First-principles data

At the PBEsol+D3 level, monoclinic AuHgPbSb2 [Cm] shows a calculated band gap of 0.00 eV.
According to hybrid DFT (HSE06), R-phase bismuth ferrite (+1.5% biaxial strain in the (0001) plane) has a calculated band gap of 3.25 eV.
At the DFT (PBEsol) level, trigonal Cd4Hg4Te7Se [P3m1] (+2.4% biaxial strain in the (10-10) plane, other dimensions held) shows a calculated band gap of 0.00 eV.
At the SCAN level, tetragonal BaPbNb2O6 [P4mm] shows a calculated band gap of 0.00 eV.
According to hybrid DFT (HSE06), ZrVN2 [Pmm2] has a calculated band gap of 0.00 eV.
At the DFT (PBE) level, orthorhombic Sn2CGe [Pmn2_1] shows a calculated band gap of 0.00 eV.
At the PBE0@PBE level, trigonal MgCdTe2 [P3m1] (+3% uniaxial strain along [11-20]) shows a calculated band gap of 2.80 eV.
At the DFT (PBE) level, AlVAs2Br2 [I-4m2] (+3% biaxial strain in the (001) plane, other dimensions held) (remark: doubtful) shows a calculated band gap of 0.00 eV.
According to GW (G0W0@PBE), rutile magnesium fluoride (+2% biaxial strain in the (001) plane) has a calculated band gap of 10.99 eV. In the lab, unstrained MgF2 (P42/mnm) shows a band gap of 12.0 eV.
According to DFT (PBE), CoAl4 [R-3m] has a calculated band gap of 0.00 eV.
At the vdW-DF2 level, rhombohedral LiScF4 (lithium scandium tetrafluoride) [R-3m] shows a calculated band gap of 5.60 eV.
According to PBE0@PBE, monoclinic Sn2Ge3S2Te3 [Cm] (-1.6% uniaxial strain along [010]) has a calculated band gap of 1.19 eV.
According to HSE06@PBE, MoSeTe [P3m1] (+1.5% shear strain between [11-20] and [0001]) has a calculated band gap of 0.63 eV.
At the hybrid DFT (HSE06) level, hexagonal ScTlS2 [P6_3/mmc] (+2.4% biaxial strain in the (10-10) plane, other dimensions held) shows a calculated band gap of 1.45 eV. When unstrained ScTlS2 (P63/mmc) is measured, the band gap is 1.51 eV (optical).
According to HSE06@PBE, rhombohedral Zn2SnGeO6 [R3] has a calculated band gap of 3.37 eV.
According to PW91, Pt3Cu2Hg3 [P4mm] has a calculated band gap of 0.00 eV.
At the HSE06@PBE level, hexagonal Si3Ge3N8 [P-6] shows a calculated band gap of 4.80 eV.
According to DFT (r2SCAN), tetragonal PrNi2Sb2 [I4/mmm] (remark: not the ground state) has a calculated band gap of 0.00 eV.
At the DFT-LDA level, AlVAs2I2 [Amm2] (-3% uniaxial strain along [100]) shows a calculated band gap of 0.00 eV.
At the hybrid DFT (HSE06) level, trigonal CdHgSTe [P3m1] (-0.8% biaxial strain in the (0001) plane) shows a calculated band gap of 0.00 eV.
According to optB88-vdW, monoclinic Zr2Nb2Si3Ge [Pm] (on the lattice of Ti2Nb2Si3Ge) has a calculated band gap of 0.00 eV.
At the DFT-LDA level, monoclinic CuInF4 [C2/m] (-2.4% biaxial strain in the (001) plane) shows a calculated band gap of 0.00 eV.
According to DFT (PBEsol), ScInAlN3 [Cm] (-3.6% biaxial strain in the (001) plane, other dimensions held) has a calculated band gap of 1.54 eV.
According to DFT (PBE), orthorhombic MgCdSe2 [Pmn2_1] has a calculated band gap of 1.41 eV.
At the hybrid DFT (HSE06) level, orthorhombic Rb2Sn2Cl3I3 [Pmmm] (at 0.5 GPa) shows a calculated band gap of 0.58 eV.
At the DFT-LDA level, orthorhombic SrAg2Hg [Cmcm] shows a calculated band gap of 0.00 eV.
According to GW (G0W0@PBE), cubic perovskite cesium magnesium fluoride (+2.4% biaxial strain in the (001) plane) has a calculated band gap of 10.26 eV.
At the DFT (r2SCAN) level, a sheet of CoF2 shows a calculated band gap of 1.84 eV.
According to hybrid DFT (HSE06), orthorhombic Te3O4 [Pmmm] has a calculated band gap of 0.32 eV.
According to DFT (PBEsol), trigonal SnSi5C6 [P3m1] (+0.75% biaxial strain in the (10-10) plane) has a calculated band gap of 0.70 eV.
According to DFT (r2SCAN), a sheet of WSSe (-1.6% biaxial strain in its plane) has a calculated band gap of 1.95 eV.
According to DFT (PBEsol), wurtzite MgTe [P63mc] has a calculated band gap of 2.14 eV. Experimentally, it has a band gap of 3.49 eV (β, wurtzite, direct).